Calculated properties

Ba3CrMnO6 in R-3c; PBE+U; lattice constant a 10.25 Å; lattice constant c 11.27 Å
In₅GaBi₆ in P4̄m2; GGA-PBEsol; lattice constant a 4.861 Å; lattice constant c 14.47 Å; density 9.218 g/cm³; mean distance to the nearest neighbour 3.079 Å; shortest distance from Ga to its first shell of neighbours 3.035 Å; longest distance from Ga to its first shell of neighbours 3.035 Å
Hf5C2N3 in C2/m, -4.5% biaxial strain in the (001) plane; GGA-PBE; lattice constant a 10.27 Å; lattice constant b 3.096 Å; lattice constant c 8.078 Å; density 14.13 g/cm³; mean distance to the nearest neighbour 2.207 Å; shortest distance from C to its first shell of neighbours 2.203 Å
Ir₂Cu₃Al₃ in P6̄m2; GGA-PBE; lattice constant a 4.221 Å; lattice constant c 7.682 Å; density 9.190 g/cm³; mean distance to the nearest neighbour 2.470 Å
RbMoRuAs₂ in I4̄m2, +1.6% uniaxial strain along [110]; GGA-PBE; lattice constant a 3.908 Å; lattice constant c 15.44 Å; density 6.090 g/cm³; mean distance to the nearest neighbour 2.739 Å; shortest distance from Rb to its first shell of neighbours 3.528 Å; longest distance from Rb to its first shell of neighbours 4.327 Å
Mg3Al2N4 in C2/c, -0.75% biaxial strain in the (010) plane; GGA-PBEsol; lattice constant a 9.786 Å; lattice constant b 7.314 Å; lattice constant c 5.389 Å; density 3.150 g/cm³; mean distance to the nearest neighbour 1.972 Å; shortest distance from N to its first shell of neighbours 1.857 Å [experiment: unstrained Mg3Al2N4 (hexagonal): density = 3.05 g/cm³]
La₃YO₆ in P3m1, +0.5% biaxial strain in the (0001) plane; GGA-PBE; lattice constant a 3.901 Å; lattice constant c 12.16 Å; density 6.232 g/cm³; mean distance to the nearest neighbour 2.389 Å; shortest distance from La to its first shell of neighbours 2.336 Å; longest distance from La to its first shell of neighbours 2.685 Å
YHfRu₂ in P4/mmm, -2.4% biaxial strain in the (001) plane; GGA-PBE; lattice constant a 3.224 Å; lattice constant c 6.844 Å; density 10.96 g/cm³; mean distance to the nearest neighbour 2.811 Å; shortest distance from Y to its first shell of neighbours 2.936 Å; longest distance from Y to its first shell of neighbours 3.422 Å
ScGaP₂O₈ in P4̄, +2% biaxial strain in the (001) plane; GGA-PBEsol; lattice constant a 5.275 Å; lattice constant c 7.625 Å; density 2.385 g/cm³; mean distance to the nearest neighbour 1.599 Å; shortest distance from Sc to its first shell of neighbours 1.953 Å; longest distance from Sc to its first shell of neighbours 1.953 Å
In₅Sb₃As₂ in I4̄m2; GGA-PBE; lattice constant a 4.584 Å; lattice constant c 32.08 Å; density 5.366 g/cm³; mean distance to the nearest neighbour 2.775 Å; shortest distance from Sb to its first shell of neighbours 2.845 Å; longest distance from Sb to its first shell of neighbours 2.848 Å
HfTi₂NiSi₄ in Pm, -1.5% uniaxial strain along [001]; GGA-PBEsol; lattice constant a 4.970 Å; lattice constant b 3.856 Å; lattice constant c 6.125 Å; density 6.434 g/cm³; mean distance to the nearest neighbour 2.457 Å; shortest distance from Si to its first shell of neighbours 2.279 Å
TlCu₄Se₃ in P4/mmm, -3% uniaxial strain along [001]; GGA-PBEsol; lattice constant a 3.883 Å; lattice constant c 9.797 Å; density 7.816 g/cm³; mean distance to the nearest neighbour 2.533 Å; shortest distance from Tl to its first shell of neighbours 3.331 Å; longest distance from Tl to its first shell of neighbours 3.331 Å [experiment: unstrained TlCu4Se3 (P4/mmm): a = 3.976 Å (300 K, powder X-ray diffraction)]